First-principles data

BaCd5 (P6/mmm) by r²SCAN -> 300 K lattice-scattering resistivity in the basal plane 30.87 uOhm cm, phonon-induced electrical resistivity in the c direction at 300 K 18.55 uOhm cm, total EPC strength λ 0.572, mean free path of electrons at 300 K 6.885 nm
platinum digermanide (Pnnm, No. 58), under uniaxial strain of +1.2% in the [001] direction by r²SCAN -> distance from germanium to the furthest atom in its first coordination sphere 2.542 Å, strain averaged over the two transverse directions -0.302 %
Cu-Al compound CuAl3 (P-3m1, No. 164) by HSE06 -> D(E) averaged from about 0.2 eV below to about 0.2 eV above E_F 0.314 states/eV per atom, Fermi-surface average of v_F 9.776 10⁵ m/s
AtBa2KO6 (R-3, No. 148) by r²SCAN -> ΔH_f -1.83 eV per atom
ordered CsLiCdTe0.5Se1.5 (C2, No. 5) by PBEsol -> ε_s 10.9
ordered Hg0.25Zn0.75Te0.75S0.25 (Cm, No. 8) by HSE06 -> mixing energy relative to HgZn3S4 and HgZn3Te4 in the Cm structure 40.70 meV per atom
Mg-Zr-Ni compound MgZrNi4 (F-43m, No. 216) by r²SCAN -> D(E) averaged from about 0.2 eV below to about 0.2 eV above E_F 0.578 states/eV per atom, Drude ħω_p (rms average over x, y and z) 2.679 eV, direction-averaged ρλ 21.07 10⁻¹⁶ Ω m²
Sc2PdRh (P4/mmm) by PET-OMAD-S (machine-learned potential) -> volume 16.8 Å^3/atom
Cs2H2S (I4/mmm, No. 139) by PET-OMAD-S (machine-learned potential) -> C44 7.51 GPa, Voigt-Reuss-Hill Poisson ratio ν_VRH 0.184, v_L (polycrystal) 3.076 km s⁻¹, transverse elastic wave velocity in the polycrystal 1.914 km s⁻¹, θ_D from elastic constants 213.4 K
ordered Cd0.2Zn0.8S (R3m, No. 160) by PBEsol+D3 -> computed band gap 1.80 eV; vs measured: Cd0.2Zn0.8S (alloy, F-43m): band gap 3.25 eV (film, 190 nm, optical absorption)
CaZn2Si2 (I4/mmm) by HSE06 (remark: without LO-TO splitting) -> ω_max(Γ) 459 1/cm
IrSbSe (P2_13, No. 198), cell parameters taken from IrSbS by r²SCAN -> avg. NN distance r_NN 2.513 Å, average of the 4 shortest interatomic distances from the Se site 2.514 Å
La-Ir-Ni-Pd compound La4Ir4NiPd (C2/m, No. 12) by r²SCAN -> volume 21.4 Å^3/atom
Pd-Zn compound Pd7Zn (Fm-3m, No. 225) by r²SCAN -> softest optical mode frequency at q = 0 (negative if unstable) 81.54 1/cm
strontia (P6_3/mmc, No. 194) by AM05 -> volume 20.0 Å^3/atom; vs measured: SrO (Fm-3m): volume 17.19 Å³/atom (298 K, diffraction)
InPSSe3 (P1) by r²SCAN+D4 -> direction-averaged optical dielectric constant 6.008, direction-averaged n(0) 2.451
Mg3S2Se (Immm, No. 71) by r²SCAN -> ΔH_f -1.60 eV per atom
scandium gallium aluminum oxide (ScGa2AlO6) (R-3, No. 148) by MACE-MPA-0 (machine-learned potential) -> softest optical mode frequency at q = 0 (negative if unstable) 121.2 1/cm
Ni-Au compound NiAu (P4/nmm, No. 129), external pressure of 6 GPa by rMS-RPBEl -> D(E) averaged from about 0.2 eV below to about 0.2 eV above E_F 0.690 states/eV per atom, Fermi-surface average of v_F 3.501 10⁵ m/s, spin polarization near E_F -56.41 %, maximum site-projected spin moment 0.628 Bohr magnetons
CNNbTi (R3m, No. 160) by HSE06 -> computed band gap 0.00 eV
platinum telluride (PtTe) (R-3m, No. 166), +1.6% (0001) biaxial strain, out-of-plane dimension fixed by r²SCAN+D3(BJ) -> softest optical mode frequency at q = 0 (negative if unstable) 84.43 1/cm
ordered BaZr0.5Hf0.5O3 (P4/mmm, No. 123) by PBEsol -> volume 14.4 Å^3/atom
Hf2Cl4IBr3 (P1) by r²SCAN+D3(BJ) -> highest Γ-point phonon frequency of the simulation cell 298.9 1/cm, mixing energy relative to HfCl2Br2 and HfCl2I2 in the P2/c structure 2.064 meV per atom
ordered HfPtGe0.5Sn0.5 (R3m, No. 160) by PBEsol -> electron effective mass 0.85 m₀
potassium samarium telluride (KSmTe2) (R-3m, No. 166) by PBEsol -> net magnetic moment μ 1.25 μB per atom
hafnium tantalum carbide (Hf3TaC4) (Cmmm, No. 65) by r²SCAN+rVV10 -> volume 12.0 Å^3/atom
H2Li2OS (Pmn2_1, No. 31) by r²SCAN -> volume 11.0 Å^3/atom
manganese cobalt selenide (MnCo3Se4) (P-43m, No. 215) by r²SCAN (remark: doubtful) -> volume 22.2 Å^3/atom
Ta-Ir-Co-Ni compound TaIrCoNi (I-4m2, No. 119), cell parameters taken from TaIrPtNi by PBEsol -> softest optical mode frequency at q = 0 (negative if unstable) 122.1 1/cm
ordered CuIn0.5Al0.5S2 (I-42m, No. 121) by PBEsol -> C13 69.81 GPa, C33 107.6 GPa, C44 41.17 GPa, Voigt-Reuss-Hill Poisson ratio ν_VRH 0.337, v_L (polycrystal) 5.408 km s⁻¹, transverse elastic wave velocity in the polycrystal 2.682 km s⁻¹
Mg2OS (Pmmn, No. 59), -0.8% equibiaxial strain in (001) by PBEsol -> computed band gap 3.18 eV
L12 CrPd3, under uniaxial strain of -0.5% in the [001] direction by r²SCAN -> net magnetic moment μ 0.00 μB per atom